DFT results

Crystal & Symmetry & System & Method & Remark & Result & measured \\
\hline
BeZnS2 & P-4m2 & -2.4% uniaxial strain along [100] & PET-OMAD-S (machine-learned potential) & - & isotropic average of the lattice thermal conductivity tensor at room temperature 32.01 W m⁻¹ K⁻¹; lattice thermal conductivity perpendicular to the c axis at room temperature 36.41 W m⁻¹ K⁻¹; κ_L,c(300 K) 23.21 W m⁻¹ K⁻¹; Tr(κ_L)/3 at room temperature with zero isotopic mass variance 35.74 W m⁻¹ K⁻¹ & - \\
W2RhAl5 & P4/mmm, tetragonal & - & DFT-PBEsol & - & ρ(300 K) 60.8 μΩ cm & - \\
NiAs-type palladium monotelluride & - & - & WC+SOC & - & average DOS within approximately ±0.2 eV of the Fermi level 0.476 states/eV per atom; average Fermi velocity 5.688 10⁵ m/s & - \\
NbRu2 & I4/mmm & - & DFT-r2SCAN & - & V/N 15.1 Å^3/atom & - \\
BaAlSiH & P3m1, trigonal & - & DFT-r2SCAN & - & calculated smallest direct gap 1.407 eV & - \\
InGaN2 & P3m1 & -3% biaxial strain in the (0001) plane & DFT-PBE & - & energy relative to the unstrained structure 23.51 meV atom⁻¹; mean in-plane stress (negative in compression) -9.374 GPa & - \\
titanium nitride (TiN) & - & 1.5 GPa & SevenNet-0 (machine-learned potential) & - & V/N 9.6 Å^3/atom & TiN (Fm-3m) at ambient pressure: volume 9.51 Å³/atom (diffraction) \\
rock-salt zinc selenide & - & - & DFT (LDA) & - & V/N 17.6 Å^3/atom & ZnSe (F-43m): volume 22.55 Å³/atom (diffraction) \\
nitratine (NaNO3) & R-3c & at 2.5 GPa & DFT-r2SCAN & doubtful & directionally averaged hole effective mass (harmonic mean) 6.522 m_0 & - \\
rock-salt BaO & Fm-3m & at 3 GPa & DFT (LDA) & - & bulk modulus B 100 GPa & BaO (rock salt, Fm-3m) at ambient pressure: bulk modulus 75.4 GPa (298 K, adiabatic, Hill average of single-crystal constants, ultrasonic pulse) \\
antifluorite sodium sulfide & Fm-3m, cubic & - & DFT-PBE & - & Poisson's ratio (Voigt–Reuss–Hill average) 0.236; v_L (polycrystal) 5.339 km/s; transverse elastic wave velocity in the polycrystal 3.138 km/s; Debye temperature from elastic wave velocities 360.5 K & - \\
CrB-type scandium monosilicide & Cmcm, orthorhombic & - & RPBE & - & ΔE_f -0.83 eV atom⁻¹ & - \\
double perovskite Cs2AgInBr6 & Fm-3m & on the lattice of Cs2AgBiBr6 & DFT-HSE06 & - & calculated band-gap energy 1.51 eV & unstrained Cs2AgInBr6 (Fm-3m): optical gap 2.36 eV (powder, diffuse reflectance) \\
CrB-type CaSi & Cmcm & at 2 GPa & DFT (LDA) & - & average DOS within approximately ±0.2 eV of the Fermi level 0.462 states/eV per atom & - \\
PdNiSn2 & P-3m1, trigonal & - & DFT-PBEsol & - & average DOS within approximately ±0.2 eV of the Fermi level 0.484 states/eV per atom; average Fermi velocity 7.515 10⁵ m/s; Hill-averaged shear modulus G_H 43.29 GPa; Hill-averaged Young's modulus 116.5 GPa; elastic stiffness coefficient c11 160.6 GPa; elastic stiffness coefficient c12 112.1 GPa & - \\
Ti2Sn & P6_3/mmc, hexagonal & - & DFT-PBEsol & - & V/N 17.7 Å^3/atom & volume 17.81 Å³/atom (diffraction) \\
Mg3Al5 & Amm2, orthorhombic & - & EAM (force field) & doubtful: it relaxed to a cell whose proportions differ from the given one's by over 8% & highest Gamma-point phonon wavenumber of the calculated cell 356.9 cm^-1; ΔH_mix from the P63/mmc end members Mg and Al 127.2 meV atom⁻¹ & - \\
ordered Sc0.5In0.5N & P-4m2, tetragonal & [001] axis strained uniaxially by +2.4% & DFT-PBEsol & - & calculated band-gap energy 1.17 eV & - \\
NaAlGe & P4/nmm, tetragonal & - & DFT-r2SCAN & - & average DOS within approximately ±0.2 eV of the Fermi level 0.083 states/eV per atom & - \\
NbMo2 & I4/mmm, tetragonal & - & rev-vdW-DF2 & - & V/N 16.5 Å^3/atom & - \\
Heusler ScCu2In & Fm-3m, cubic & - & PET-OMAD-S (machine-learned potential) & - & v_L (polycrystal) 4.643 km/s; transverse elastic wave velocity in the polycrystal 2.475 km/s; Debye temperature from elastic wave velocities 328.5 K & - \\
c-boron nitride & - & - & non-SCC DFTB (tight binding) & - & m_e* 0.53 m_0 & - \\
layered lithium cobalt oxide & - & 1.5 GPa & DFT-PBEsol & without LO-TO splitting & highest Γ-point phonon frequency 591 cm^-1 & LiCoO2 (R-3m) at ambient pressure: highest zone-centre phonon 594 cm⁻¹ (powder, Raman mapping) \\
InAl2P3 & Imm2, orthorhombic & cell parameters taken from GaAl2P3 & DFT-PBEsol & - & average distance from each atom to its closest neighbor 2.333 angstrom; average distance from the In site to its 4 nearest neighbors 2.474 angstrom & - \\
HfMoWC2 & R3m & - & DFT-PBEsol & - & ΔE_f -0.24 eV atom⁻¹ & - \\
ScInGaN3 & P3m1, trigonal & - & DFT-HSE06 & - & calculated band-gap energy 2.88 eV & - \\
Nb2Mo & P-3m1, trigonal & - & PET-MAD-S 1.6 (machine-learned potential) & - & lowest zone-center optical phonon frequency (negative if imaginary) 145.8 cm^-1 & - \\
InB3P4 & I-42m & - & DFT-PBEsol & - & m_e* 0.28 m_0 & - \\
W3Mo2 & R-3m & - & DFT-r2SCAN & - & calculated band-gap energy 0.00 eV & - \\
ordered Mg0.5Zn0.5Te & P-4m2, tetragonal & (001)-plane biaxial strain: -0.5% & DFT-PBEsol & without LO-TO splitting & highest Γ-point phonon frequency 276 cm^-1 & - \\
rhombohedral lithium niobate & R3c, rhombohedral & 8 GPa & LAK & - & V/N 10.3 Å^3/atom & LiNbO3 (R3c) at ambient pressure: volume 10.62 Å³/atom (293 K, diffraction) \\
cubic silver oxide & Pn-3m, cubic & 12 GPa & r2SCAN+D3(BJ) & - & calculated band-gap energy 0.44 eV & Ag2O (Pn-3m) at ambient pressure: band gap 1.2 eV (approximate value) \\